DFT results

Formula & Symmetry & Case & observed & Theory & Remark & Result \\
\hline
Sc$_2$InAl$_2$N$_5$ & C2/m, no. 12 & (001) in-plane biaxial strain of +2% & - & PBEsol & - & static k value 84.8 \\
TaGa$_2$ & P4/mmm, no. 123 & - & - & HSE06 & - & theoretical band-gap energy 0.00 eV \\
Ir$_2$Co$_5$NiGe$_4$ & Fmm2, no. 42 & - & - & PBEsol & without LO-TO splitting & highest phonon wavenumber at q = 0 (without LO–TO splitting) 342 cm-1 \\
rutile VO$_2$ & - & (110) plane strained biaxially by +1.5%, remaining dimensions unchanged & - & r2SCAN & - & frequency of the lowest Γ-point optical mode (negative values denote imaginary frequencies) -321.5 cm-1 \\
La$_2$Ru$_3$Pt & R-3m, no. 166 & lattice parameters set to La$_2$Ru$_3$Co values & - & SevenNet-l3i5 (machine-learned potential) & without LO-TO splitting & highest phonon wavenumber at q = 0 (without LO–TO splitting) 215 cm-1 \\
t-ZrO$_2$ & - & - & ZrO2 (tetragonal, P42/nmc): refractive index 2.05 (film, visible region, approximate) & HSE06+BSE & - & refractive index at 589 nm including excitonic effects 2.403 \\
CaNiSi$_2$ & R3m, no. 160 & - & - & SevenNet-0 (machine-learned potential) & - & atomic volume 17.8 Å3/atom \\
PoGa2S4 & I4/m & - & - & PBEsol & - & hole effective mass (harmonic mean over directions) 0.753 m₀; G$_{Hill}$ 20.26 GPa; VRH Young's modulus 45.87 GPa; single-crystal elastic constant C11 51.24 GPa; single-crystal elastic constant C12 -11.95 GPa \\
V$_3$MoSi$_2$ & Cmmm, no. 65 & - & - & r2SCAN & - & frequency of the lowest Γ-point optical mode (negative values denote imaginary frequencies) 154.0 cm-1 \\
Ca$_4$SnGeP$_4$ & Cm, no. 8 & - & - & PBEsol+SOC & doubtful: it includes the strain energy of another functional's geometry & formation energy -0.82 eV atom⁻¹ \\
ZrIrZnIn & F-43m, no. 216 & under uniaxial strain of +2% in the [110] direction, other dimensions fixed & - & PBEsol & without LO-TO splitting & highest phonon wavenumber at q = 0 (without LO–TO splitting) 190 cm-1 \\
CaCuSi3 & I4mm & - & - & WC & - & theoretical band-gap energy 0.00 eV \\
SbBr3 & P-1 & at 2 GPa & - & SevenNet-l3i5+D3(BJ) (machine-learned potential) & without LO-TO splitting & highest phonon wavenumber at q = 0 (without LO–TO splitting) 184 cm-1 \\
K$_6$Hg$_3$O & C2/m, no. 12 & - & - & PBEsol & - & atomic volume 36.3 Å3/atom \\
PCl3 & P63 & at 1 GPa & - & N12-SX & - & theoretical band-gap energy 5.02 eV \\
HgV2O6 & Amm2 & - & HgV2O6 (Pbca): volume 11.69 Å³/atom (293 K, diffraction) & SOGGA & - & atomic volume 17.7 Å3/atom \\
Ni$_2$CuIn & I4/mmm, no. 139 & - & - & SCAN & - & formation energy -0.05 eV atom⁻¹ \\
TaCr$_2$Mn & F-43m, no. 216 & (111) in-plane biaxial strain of +2.4% & - & HSE06 & - & theoretical band-gap energy 0.00 eV \\
BaCdO$_2$ & R-3m, no. 166 & - & - & PET-OMAD-S (machine-learned potential) & without LO-TO splitting & highest phonon wavenumber at q = 0 (without LO–TO splitting) 397 cm-1 \\
CaLaAu2 & Fm-3m & - & - & optB88-vdW & - & formation energy -0.92 eV atom⁻¹ \\
Sc$_2$Te$_2$S & R-3m, no. 166 & - & - & vdW-DF-C09 & - & atomic volume 24.3 Å3/atom \\
Mo7Ir & I4/mmm & - & - & PET-OMat-S (machine-learned potential) & - & G$_{Hill}$ 95.04 GPa; VRH Young's modulus 253.3 GPa; single-crystal elastic constant C11 381.3 GPa; single-crystal elastic constant C12 184.2 GPa; single-crystal elastic constant C13 195.7 GPa; single-crystal elastic constant C33 358.5 GPa \\
Pt$_5$Au & P4/mmm, no. 123 & (001) plane strained biaxially by +2.4%, remaining dimensions unchanged & - & EAM (force field) & without LO-TO splitting & highest phonon wavenumber at q = 0 (without LO–TO splitting) 124 cm-1 \\
Ta$_2$C & P-31m, no. 162 & - & Ta2C (P-3m1): volume 13.77 Å³/atom (293 K, diffraction) & r2SCAN+SOC & - & atomic volume 13.8 Å3/atom \\
HgCd$_2$S$_2$Se & R3m, no. 160 & - & - & LDA & - & G$_{Hill}$ 16.43 GPa; VRH Young's modulus 45.25 GPa; single-crystal elastic constant C11 84.65 GPa; single-crystal elastic constant C12 52.88 GPa; single-crystal elastic constant C13 45.56 GPa; single-crystal elastic constant C33 95.66 GPa \\
EuCu$_2$Sn$_2$ & C2/m, no. 12 & - & - & PBEsol & without LO-TO splitting & highest phonon wavenumber at q = 0 (without LO–TO splitting) 218 cm-1 \\
InSe & F-43m, no. 216 & - & - & r2SCAN+D4 & - & density of states within about 0.2 eV of the Fermi energy 0.598 states/eV per atom; avg. Fermi velocity v$_F$ 4.779 10⁵ m/s; energy difference ΔE with respect to the R3m phase 342.4 meV/atom \\
Nb$_2$Si & I4/mcm, no. 140 & - & - & PBEsol+DMFT & - & largest long-lived d-shell local moment in the paramagnetic state 0.096 Bohr magnetons; largest instantaneous d-electron local moment 1.733 Bohr magnetons; quasiparticle mass renormalisation 1.100 \\
Mg$_3$HgZn$_2$Te$_6$ & P3m1, no. 156 & - & - & PBEsol & - & atomic volume 31.7 Å3/atom \\
1T-Sc$_2$CCl$_2$ & P-3m1, no. 164 & - & - & rVV10 & - & theoretical band-gap energy 0.84 eV \\
2H-NbS2 & P63/mmc & - & - & revTPSS & - & density of states within about 0.2 eV of the Fermi energy 0.899 states/eV per atom \\
SrRuTeO$_6$ & P312, no. 149 & uniaxial strain ∥ [0001]: -2.4% & - & BEEF-vdW & - & atomic volume 14.5 Å3/atom \\